Calculations on SrHg2Bi (Cmcm) with DFT-r2SCAN yield a computed bandgap energy of 0.00 eV.
With r2SCAN+rVV10, we obtain for Cu2HfTe4Tl2 (Ibam) a computed bandgap energy of 0.56 eV.
When CsH (Fm-3m) is measured, the band gap is 4.4 eV (at zero pressure). Calculations on CsH (Fd-3m) with DFT-HSE06 yield a computed bandgap energy of 2.40 eV.
Calculations on AlGdO6W (Pna21) with DFT-HSE06 yield a computed bandgap energy of 4.92 eV.
With DFT-HSE06, we obtain for BaMg(CO3)2 (R-3m) a computed bandgap energy of 6.04 eV.
Calculations on Be7Cu2Te8 (Imm2) with DFT-r2SCAN yield a computed bandgap energy of 0.95 eV.
Calculations on F2HfNRb (I4/mmm) with DFT-PBE yield a computed bandgap energy of 2.40 eV.
Calculations on BH4Na (P63mc) with DFT-HSE06 yield a computed bandgap energy of 7.80 eV.
With DFT-r2SCAN, we obtain for AuBi2I (P-3m1) a computed bandgap energy of 0.00 eV.
With r2SCAN+U, we obtain for Cr2Ga3Lu3O12 (Ia-3d) a computed bandgap energy of 3.54 eV.
Experiment gives BiClO2Sr (Cmcm) a band gap of 3.5 eV (powder). Calculations on BiClO2Sr (I4mm) with DFT-HSE06 yield a computed bandgap energy of 3.11 eV.
Calculations on Lu2O2(SeO3) (Cc) with DFT-HSE06 yield a computed bandgap energy of 4.58 eV.